GeIn$_2$Te$_4$, As-for-Te substitution (As$_\text{Te}$) (3-fold site) in a sheet, 1 out of 16; PBEsol (remark: doubtful); vacuum work function: 5.14 eV
Al$_2$Cd (Immm, #71), (100) surface, 4.3 Å thick film; RPBE; vacuum work function: 4.00 eV
MnP-type NiGe, (100) surface, 5.4 Å thick film; PBE; vacuum work function: 4.48 eV
CuAl, (001)-oriented film, ≈13-Å-thick layer with the outermost Cu substituted by Ag, indices in the ordered crystal's lattice basis; LDA; vacuum work function: 4.44 eV
Ta2NbGe6, (001) film, about 14 Å thick ({0001} on the underlying hexagonal axes); rev-vdW-DF2; vacuum work function: 4.70 eV
β-GaCo, (110) surface, 6.1 Å thick film; MS2; vacuum work function: 4.87 eV
Cu$_2$Co (Fm$\bar{3}$m, #225), (311) surface, 6.6 Å thick film; PBEsol (remark: doubtful: the cells may differ in a second way, such as a distortion that only some of them made, so their differences needn't come from the stated change); vacuum work function: 4.36 eV
AlNi$_2$As (Pmc2$_1$, #26), (010) surface, 11.1 Å thick film; PBEsol; vacuum work function: 4.72 eV
bct In, (100) surface, 6.7 Å thick film; PBEsol; vacuum work function: 4.08 eV [lab value: In (I4/mmm): work function 4.12 eV]
dhcp Pd (P63/mmc), (10-10) surface, 9.5 Å film; PBE; vacuum work function: 5.17 eV [lab value: Pd (phase not stated): work function 5.2 eV (approximate, in vacuum)]
δ′-NbN, (10$\bar{1}$0) surface, 7.8 Å thick film; r2SCAN+rVV10; vacuum work function: 3.82 eV [lab value: NbN (phase not stated): work function 3.92 eV]
NbMn (Cmmm), (010) surface, 4.5 Å film; PBE; vacuum work function: 4.36 eV
WAs$_2$ (C2/m, #12), (100) surface, 11.9 Å thick film; PBEsol; vacuum work function: 4.66 eV
SnCdCu$_2$O$_4$ (C2/m, #12), (010) surface, 8.1 Å thick film; PBEsol; vacuum work function: 4.79 eV
TiSi (Cmmm, #65), (010) surface, 8.4 Å thick film; LDA; vacuum work function: 3.89 eV
NiIrGe$_2$ (Pmn2$_1$, #31), (100) surface, 7.3 Å thick film; PBE; vacuum work function: 4.65 eV
body-centered cubic Mo, (110) surface, 8.8 Å thick film; PBE; vacuum work function: 4.10 eV [lab value: work function 4.95 eV ((110) face)]
CoAuAl3 (P3m1), (11-20) surface, 4.1 Å film; PBE; vacuum work function: 4.36 eV
Ga$_3$Zr, (100)-oriented film, ~10 Å thick; PBE; vacuum work function: 4.17 eV
NiPtV (Imm2, #44), (010) surface, 5.5 Å thick film; PBE; vacuum work function: 4.50 eV
CuZrSi$_2$ (P4/nmm, #129), (100) surface, 5.5 Å thick film; AM05; vacuum work function: 4.00 eV
Ca$_2$Ge (Pnma, #62), (010) surface, 7.2 Å thick film; PBEsol; vacuum work function: 3.31 eV
VZrSi$_2$ (Pmn2$_1$, #31), (100) surface, 3.7 Å thick film; PBE; vacuum work function: 3.99 eV
Ag2NiSn (P4/nmm), (100) surface, 6.3 Å film; PBEsol; vacuum work function: 4.56 eV
Ir2GaPb (P-6m2), (11-20) surface, 5.9 Å film; PBE; vacuum work function: 4.81 eV
Ga$_4$Na, (100)-oriented film, ~8 Å thick; PBEsol; vacuum work function: 3.90 eV
Cu$_5$Au, (001)-oriented film, film thickness ~13 Å, {111}-oriented with respect to the parent cubic axes, Ni in place of the outermost Cu; LDA; vacuum work function: 5.43 eV
In$_4$CuAg (I422, #97), (100) surface, 10.1 Å thick film; revPBE; vacuum work function: 3.65 eV
AlZn$_2$Ni$_3$ (P4/mmm, #123), (101) surface, 5.3 Å thick film; PBE; vacuum work function: 4.25 eV
GeSb2Se2Te2 (R3m), sheet, 2 layers; rVV10 (remark: doubtful); vacuum work function: 4.16 eV
InAg (P$\bar{6}$m2, #187), (11$\bar{2}$0) surface, 8.1 Å thick film; PBE; vacuum work function: 4.14 eV
Bi2Sb2S3Te3, neutral Te vacancy (site 2 of 3) in a sheet, 20-atom cell; PBE (remark: doubtful); vacuum work function: 5.31 eV